[vdW-DF-cx] Ir4GeSi3 (R3) (remark: doubtful): density of states within about 0.2 eV of the Fermi level = 0.104 states/eV per atom
[DFT-PBE] cubic RbGeI3 (Pm-3m), at 1.5 gigapascals: volume = 39.9 Å³ per atom; vs measured: RbGeI3 (Pm-3m) at ambient pressure: volume = 43.07 Å³/atom (diffraction)
[SevenNet-0 (machine-learned potential)] tetragonal Sr2HfNbO6 (P4/mmm): volume = 14.0 Å³ per atom
[DFT-PBE] orthorhombic Ir2Co3 (Immm), -1.5% biaxial strain parallel to (001): volume = 12.3 Å³ per atom
[PBE+D3(BJ)] monoclinic Ga5PAs3Sb (Cm): calculated band gap = 0.22 eV
[rev-vdW-DF2] hexagonal TiMoSe2S2 (P-6m2) (remark: doubtful: it includes the strain energy of another functional's geometry): formation energy = -0.98 eV per atom
[vdW-DF-cx] orthorhombic ordered GeTe0.5Se0.5 (Pmc21) (remark: doubtful: it includes the strain energy of another functional's geometry): formation energy = -0.14 eV per atom
[DFT-PBE] CaPd (Pm-3m), on the lattice of CaHg (remark: doubtful): mean Fermi velocity = 6.603 10⁵ m/s
[r2SCAN+rVV10] Pt3S2Se4 (Cm) (remark: doubtful: it includes the strain energy of another functional's geometry): energy relative to the C2/m order with 50% unlike pairs = 1.695 meV/atom
[SCAN] Ta2VMn (P2/m), -2% biaxial strain in the (001) plane: density of states within about 0.2 eV of the Fermi level = 0.939 states/eV per atom, mean Fermi velocity = 3.830 10⁵ m/s
[DFT-PBEsol] LaRu2BiO6 (R32): magnetic moment = 0.20 μB per atom
[PET-OMat-S (machine-learned potential)] tetragonal ordered PbS0.2Te0.8 (I4/mmm): bulk modulus = 39 GPa
[DFT-PBE] tetragonal Ca2ZrHfO6 (I4/m): formation energy = -3.25 eV per atom
[DFT (r2SCAN)] cubic NaLaSn2O6 (Fm-3m), at 2.5 gigapascals: calculated smallest direct gap = 2.707 eV
[DFT (r2SCAN)] rhombohedral ordered Hf0.2Ti0.8N (R-3m): formation energy = -1.92 eV per atom
[DFT (LDA)] tetragonal Mg2PbP2 (P-4m2): volume = 20.9 Å³ per atom